Simulation summary

## potarite (PdHg), (001) in-plane biaxial strain of +1.5%
AM05 results
V/N: 17 Å³ per atom
lab value: unstrained PdHg (P4/mmm): volume = 16.91 Å³/atom (diffraction)

## cubic Ta2MoOs (Fm-3m, no. 225), +3% biaxial strain parallel to (001), zero out-of-plane strain
DFT (PBE) results
near-Fermi-level density of states (DOS, window half-width ≈ 0.2 eV): 0.276 states/eV per atom
average Fermi velocity: 4.760 10⁵ m/s
strain energy per atom: 54.77 meV/atom
mean in-plane stress (negative in compression): 16.79 GPa

## trigonal magnesium silicon nitride (P3m1, no. 156)
PBE+D3(BJ) results
calculated smallest valence-to-conduction band gap at the same k-point: 1.605 eV
lab value: MgSiN2 (Pna21): smallest direct gap = 6.35 eV (film, optical transmittance)

## rock-salt barium sulfide (Fm-3m, no. 225)
r2SCAN meta-GGA results
me*: 0.44 m₀

## FeCl3 (P63/mcm)
DFT-LDA results
near-Fermi-level density of states (DOS, window half-width ≈ 0.2 eV): 0.720 states/eV per atom
spin polarization near the Fermi level: -99.16 %
largest on-site spin moment: 0.939 μB
lab value: FeCl3 (R-3): ordered moment = 4.3 μB (for Fe, 4.2 K)

## 14H-silicon carbide, (0001) in-plane biaxial strain of +2%
Tersoff (force field) results
strain energy per atom: 14.60 meV/atom
mean in-plane stress (negative in compression): 11.19 GPa

## nickel(II) oxide, free-standing 2D crystal, under an in-plane biaxial strain of -1%
MS2 results
calculated bandgap: 0.0 eV

## tetragonal InGa3Sb4 (P-4m2, no. 115)
PBE+D3(BJ) results
remark: doubtful: it includes the strain energy of another functional's geometry
formation enthalpy: -0.1 eV/atom